DFT results

Compound & Space group & Case & Theory & Remark & Result & lab value \\
\hline
Ca2InGe & Fmmm & on the lattice of Ca2CdGe & DFT-PBE & - & DOS within ~0.4 eV of E_F 0.459 states/eV per atom & - \\
PtSiV & P63/mmc, #194 & +1.5% biaxial strain in the (0001) plane & rSCAN & - & net spin moment 0.80 μ_B/atom & - \\
Br2CdHgI2 & P-4m2, #115 & - & PBE+D3(BJ) & doubtful & orientationally averaged electronic relative permittivity ε_r,∞ 5.024 & - \\
B20 manganese monosilicide & - & - & DFT (r2SCAN) & - & DOS within ~0.2 eV of E_F 0.390 states/eV per atom; spin polarization near the Fermi level -6.79 %; maximum spin magnetic moment on a single atom 2.161 Bohr magnetons & ordered moment = 0.4 μB (B20, for Mn, approximate, low-temperature helical phase) \\
Al2Cu3Ru3 & R-3m, #166 & on the lattice of Ag3Cu3Al2 & DFT (r2SCAN) & - & computed bandgap energy 0.00 eV & - \\
Ni2PCl & P3m1 & - & DFT-PBEsol & - & volume 14.7 A^3/atom & - \\
Ti3SiO8 & C2/m & +1.6% biaxial strain in the (001) plane, other dimensions held & DFT-PBE & - & electron band mass 0.98 m₀ & - \\
BiO3Ru & Pm-3m, #221 & - & PBEsol+U & - & DOS within ~0.2 eV of E_F 0.722 states/eV per atom; spin polarization near the Fermi level -41.90 %; maximum spin magnetic moment on a single atom 0.690 Bohr magnetons & - \\
delta-yttrium dihydride & Fm-3m, #225 & - & PET-MAD-S 1.6 (machine-learned potential) & - & volume 11.8 A^3/atom & volume = 11.71 Å³/atom (diffraction) \\
SnSi4Ge5 & R3m & - & MACE-MPA-0 (machine-learned potential) & - & softest optical mode frequency at q = 0 (negative if unstable) 44.13 1/cm & - \\
P-gold(I) bromide & - & +1.6% biaxial strain in the (001) plane, other dimensions held & PBE0@PBE & - & computed bandgap energy 3.24 eV & - \\
Br2Cl2MgMn & C2/m, #12 & - & rVV10 & - & D_calc 3.420 g/cm³; mean distance to the closest neighbouring atom 2.599 Å; a-axis lattice constant 12.35 Å; b lattice parameter 3.759 Å; lattice constant c 6.543 Å; cell angle beta (conventional cell) 97.83 ° & - \\
HfTiVN3 & P-3m1 & P-3m1 order with 0% unlike pairs & DFT (r2SCAN) & - & volume 10.0 A^3/atom & - \\
Co4Fe5Pt & P4/mmm, #123 & - & EAM (force field) & doubtful: it relaxed to a cell whose proportions differ from the given one's by over 8% & volume 11.5 A^3/atom & - \\
ferroelectric lithium niobate & - & - & WC & - & volume 10.6 A^3/atom & volume = 10.62 Å³/atom (293 K, diffraction) \\
BaSrTi2O6 (BST50) & Amm2, #38 & +3% biaxial strain in the (001) plane & DFT-PBEsol & - & volume 12.8 A^3/atom & - \\
Al4GaInN6 & Cm, #8 & - & DFT-PBE & - & formation enthalpy -0.95 eV per atom & - \\
Sb2O3 (antimony trioxide) & P42/mcm, #132 & - & DFT (LDA) & - & formation enthalpy -1.10 eV per atom & Sb2O3 (phase not stated): formation enthalpy = -1.469 eV/atom (298 K) \\
C5Ti4W & R-3m, #166 & - & DFT-PBE & - & DOS within ~0.2 eV of E_F 0.240 states/eV per atom & - \\
BiHg2 & P6/mmm, #191 & - & DFT-PBE & - & average v_F 9.106 10⁵ m/s & - \\
AlGa5PSb5 & Cm, #8 & - & SevenNet-0 (machine-learned potential) & - & Debye temperature derived from elastic moduli 206.9 K & - \\
Ge2Si3Sn5 & R3m, #160 & +3% uniaxial strain along [0001] & DFT-PBE & - & a-axis lattice constant 4.296 Å; lattice constant c 55.01 Å; D_calc 4.665 g/cm³; mean distance to the closest neighbouring atom 2.579 Å; shortest Sn nearest-neighbour distance 2.644 Å; longest Sn bond length in the first coordination shell 2.938 Å & - \\
Pb3S2Se & P-3m1, #164 & - & SevenNet-0 (machine-learned potential) & - & second-order elastic constant C44 34.01 GPa; Poisson's ratio (Voigt–Reuss–Hill average) 0.300; polycrystalline longitudinal sound velocity 3.168 km/s; S-wave velocity of the polycrystalline material 1.694 km/s; Debye temperature derived from elastic moduli 185.3 K & - \\
Ta2NbN3 & Pmc21 & - & DFT-PBE & - & a-axis lattice constant 2.922 Å; b lattice parameter 9.063 Å; lattice constant c 5.235 Å; D_calc 11.90 g/cm³; mean distance to the closest neighbouring atom 2.087 Å; shortest N nearest-neighbour distance 2.036 Å & - \\